Calculations on BiSeO [I4/mmm] with HSE06 yield a theoretical band gap of 1.1 eV.

With PET-OMat-S (machine-learned potential), we obtain for OsGaIn [I4mm] an elastic constant C44 of 89.79 GPa, a Poisson's ratio (Hill average) of 0.267, a longitudinal speed of sound in a polycrystal of 4.258 km/s, a transverse speed of sound in a polycrystal of 2.402 km/s and an elastic Debye temperature of 310.1 K.

Calculations on MgSc2HfO6 [R3] with vdW-DF2 (remark: doubtful) yield a hole mass (harmonic mean over directions) of 2.780 m_e.

Calculations on ordered LuSBr0.5I0.5 [Pmm2] with LDA yield a volume of 28 Å³/atom.

Calculations on SrMg2H6 [P4/mmm] with N12 yield a theoretical band gap of 2.8 eV.

Calculations on Sc2NO [C2/m] with PBEsol yield a volume of 11 Å³/atom.

Calculations on 2H-NbS2 (+2% uniaxial strain along [11-20]) with HISS yield a theoretical band gap of 0.0 eV. When unstrained NbS2 (P63/mmc) is measured, the band gap is 0 eV (a metal, no gap).

Calculations on VCrPt4 [Pmmm] with HSE06 (remark: doubtful) yield a volume of 15 Å³/atom.

With MACE-MPA-0 (machine-learned potential), we obtain for Nb3Zn2In [P4/mmm] a shear modulus (Hill average) of 60.45 GPa, a Young's modulus (Hill average) of 160.0 GPa, an elastic constant C11 of 248.4 GPa, an elastic constant C12 of 112.8 GPa, an elastic constant C13 of 121.1 GPa and an elastic constant C33 of 173.8 GPa.

Calculations on GdCuO2 [P6_3/mmc] (at 4.5 GPa) with HSE06 yield a lowest optical phonon at the zone centre (negative if imaginary) of 25.03 cm⁻¹.

With PBEsol, we obtain for BaSrPtSi [R3m] (on the lattice of BaSrPtGe) a resistivity from phonons at 300 K (in the basal plane) of 40.43 μΩ cm, a resistivity from phonons at 300 K (along c) of 955.5 μΩ cm, an electron-phonon coupling constant λ of 0.248 and an electrons' mean free path at 300 K of 9.953 nm.

Calculations on V3WSi2 [Fmm2] (on the lattice of Ta3WSi2) with PBEsol (remark: doubtful) yield a phonon-limited resistivity at 300 K of 117 μΩ cm.

With HSE06, we obtain for TaRuAs [F-43m] (+1.5% biaxial strain in the (111) plane) a theoretical smallest direct gap of 1.425 eV.

With PBEsol, we obtain for Mo (-3% uniaxial strain along [001]) a volume of 15 Å³/atom. In experiments on unstrained Mo (Im-3m), the volume is 15.57 Å³/atom (diffraction).

With r2SCAN+SOC, we obtain for ScPt6Cu [P4/mmm] a formation energy of -0.6 eV/atom.

Calculations on LaPd2Ga [R-3m] with optB86b-vdW yield a volume of 20 Å³/atom.

With r2SCAN+D4, we obtain for Bi2TeO6 [Ccce] a theoretical band gap of 2.0 eV.

With r2SCAN, we obtain for ordered Mg0.75Hg0.25S0.5Se0.25Te0.25 [Cm] a formation energy of -1.1 eV/atom.

With r2SCAN, we obtain for Mg3Zn3Se5Te [P3m1] a density of 4.295 g/cm³, a mean distance to the nearest neighbour of 2.516 Å, a lattice constant a of 4.162 Å, a lattice constant c of 20.40 Å and a mean distance from the Zn site to its 4 nearest neighbours of 2.539 Å.

With PBEsol, we obtain for AlZrIn6 [P4/mmm] a volume of 22 Å³/atom.

Calculations on W2CoNi [Pmm2] with LDA yield a density of states within about 0.2 eV of the Fermi level of 0.692 states/eV per atom and a mean Fermi velocity of 3.953 10⁵ m/s.

Calculations on Zr2TaRu6In3 [Cmmm] with HSE06 yield a density of states within about 0.4 eV of the Fermi level of 0.306 states/eV per atom.

Calculations on ordered MgS0.5Se0.25Te0.25 [I-42m] with vdW-DF3-opt2 yield a volume of 26 Å³/atom.

With PBEsol, we obtain for ordered Mg0.75Zn0.25S0.75Te0.25 [R3m] a shear modulus (Hill average) of 18.24 GPa, a Young's modulus (Hill average) of 49.25 GPa, an elastic constant C11 of 83.84 GPa, an elastic constant C12 of 40.12 GPa and an elastic constant C13 of 38.89 GPa.